{"formula": "Ba3Ru2O7", "sg": "#139", "xc": "MACE-MPA-0 (machine-learned potential)", "volume per atom [Å³ per atom]": 14.9}
{"formula": "ZrCl4", "sg": "P2/c", "case": "-2% uniaxial strain along [100]", "experimental value": "unstrained ZrCl4 (P2/c): volume = 27.82 Å³/atom (diffraction)", "xc": "PBE+D3(BJ)", "volume per atom [Å³ per atom]": 27.4}
{"formula": "Mg3CdF8", "sg": "#12", "xc": "WC", "volume per atom [Å³ per atom]": 12.2}
{"formula": "CoSbS", "sg": "#198", "experimental value": "CoSbS (Pmn21): volume = 17.15 Å³/atom (diffraction)", "xc": "r²SCAN", "volume per atom [Å³ per atom]": 16.5}